DFT results

| Crystal | Symmetry | Case | Theory | Volume [Å³/atom] | observed |
|---|---|---|---|---|---|
| HfSi2C3 | P3m1 | - | DFT (PBE) | 12 | - |
| AlB2-type TiB2 | - | (11-20)-plane biaxial strain: -1% | RPBE | 9 | unstrained TiB2 (P6/mmm): volume 8.59 Å³/atom (diffraction) |
| Sn4GeSi3 | R3m | +1% biaxial strain in the (0001) plane | GFN1-xTB (tight binding) | 28 | - |
| PdPt3Si4 | Pmc2_1 | - | SevenNet-l3i5 (machine-learned potential) | 15 | - |
| CoFeLi2P2 | P-4m2 | (001)-plane biaxial strain: +0.5% | DFT (PBE) | 13 | - |
| CuAlZr2O6 | Pmm2 | at 5 GPa | MACE-MPA-0 (machine-learned potential) | 13 | - |
| 2H-Si0.5Ge0.5 | - | - | GFN1-xTB (tight binding) | 23 | - |
| Pb3CGe2 | Cm | - | r2SCAN meta-GGA | 27 | - |
| Al2Te3 | R3 | - | DFT-LDA | 30 | - |
| monoclinic BiBaO3 | C2/m | - | DFT (PBEsol) | 16 | volume 16.35 Å³/atom (diffraction) |
| Ga4C | P-43m | at 4 GPa | PET-OMAD-S (machine-learned potential) | 15 | - |
| SbCrO3 | P4mm | - | rev-vdW-DF2 | 12 | - |
| MnO | R-3m | +2% uniaxial strain along [11-20] | DFT (PBEsol) | 10 | unstrained MnO (Fm-3m): volume 10.97 Å³/atom (diffraction) |
| VMoN2 | P3m1 | - | PET-OMat-S (machine-learned potential) | 9 | - |
| PdInAl | F-43m | - | DFT (PBEsol) | 19 | - |
| TaW3 | Fm-3m | - | PET-OMat-S (machine-learned potential) | 17 | - |
| Ba3Si6N4O9 | P3 | (0001)-plane biaxial strain: -3% | SevenNet-l3i5 (machine-learned potential) | 14 | - |
| TaPb2AlO6 | Pmm2 | - | DFT (PBE) | 13 | - |
| ScRbK2Cl6 | Fm-3m | - | LAK | 33 | - |
| TiSiO4 | P2 | +2.25% uniaxial deformation along [010] | SevenNet-0 (machine-learned potential) | 17 | - |
| ZrW2TiSi4 | Pmm2 | at 4 GPa | r2SCAN meta-GGA | 15 | - |
| rock salt LaS | Fm-3m | - | CHGNet 0.3.0 (machine-learned potential) | 25 | volume 24.24 Å³/atom (diffraction) |
| 18R-ZnS | - | (0001)-plane biaxial strain: +1% | DFT (PBE) | 20 | unstrained ZnS (10-layer polytype, P63mc): volume 19.76 Å³/atom (diffraction) |
| pre-perovskite TiPbO3 | - | - | SevenNet-l3i5 (machine-learned potential) | 15 | volume 14.65 Å³/atom (293 K, diffraction) |